| formula | space group | functional | result | observed |
|---|---|---|---|---|
| La4RuIr2 | C2/m | r2SCAN meta-GGA | DOS at EF with SOC 0.51 per eV per atom; SOC-corrected cohesive energy 5.46 eV per atom | - |
| monoclinic LaGaSe₂ | C2, monoclinic | r²SCAN+rVV10 | energy separation between the two highest valence bands 0.21 eV | - |
| monoclinic tellurium trioxide (TeO₃) | C2/m, monoclinic | HSE06 hybrid DFT | theoretical electronic band gap 3.93 eV | TeO3 (R-3c): band gap 3.1 eV (reanalysis of a published diffuse reflectance spectrum) |
| orthorhombic AgGa₃Al₆ | Cmc2₁, orthorhombic | r2SCAN meta-GGA | density of states at the Fermi energy 0.34 per eV per atom | - |
| rhombohedral CaHf₄Se₈ | R3̄m, rhombohedral | r²SCAN+rVV10 | volume-normalised absorption cross-section of a small spherical particle in water over 400–700 nm 11 μm²/μm³; volume-normalised absorption cross-section of a small spherical particle in water over 700–1350 nm 12 μm²/μm³ | - |
| Cs3AgPd2F9 | P-3m1 | r2SCAN meta-GGA | formation enthalpy -2.13 eV per atom | - |
| monoclinic Sc₂RhGa₂ | C2/m, monoclinic | r2SCAN meta-GGA | plasma energy 3.77 eV; root-mean-square Fermi velocity 4.32 ×10⁵ m/s; interconnect figure of merit ρλ 16.0 ×10⁻¹⁶ Ω m²; minimum plasma frequency 1.71 eV; ωp,max 5.73 eV; ρ × λ (best axis) 7.20 ×10⁻¹⁶ Ω m² | - |
| tetragonal LaMg₂Ge₂ | I4/mmm, tetragonal | r2SCAN meta-GGA | average interband contribution to Im(ε) in the 800–2500 nm range 18 | - |
| trigonal LaIrSbO₆ | P312, trigonal | r2SCAN meta-GGA | mean atomic volume 14.0 Å³/atom | - |
| tetragonal Fr₂CrBr₄ | I4/mmm, tetragonal | r²SCAN+U+rVV10 | plasma energy 1.43 eV; root-mean-square Fermi velocity 5.37 ×10⁵ m/s; interconnect figure of merit ρλ 132 ×10⁻¹⁶ Ω m²; minimum plasma frequency 0.14 eV; ωp,max 1.75 eV; ρ × λ (best axis) 88.7 ×10⁻¹⁶ Ω m² | - |
| monoclinic NaBiCuBr₅ | C2/c, monoclinic | r²SCAN+rVV10 | mean Bader charge on sodium atoms 0.89 e; mean Bader charge on bismuth atoms 1.49 e; mean Bader charge on copper atoms 0.57 e; mean Bader charge on bromine atoms -0.59 e | - |
| monoclinic PbCrF₅ | C2/c, monoclinic | HSE06 hybrid DFT | theoretical minimum direct band gap 4.95 eV; theoretical E_gap with SO coupling 4.86 eV | - |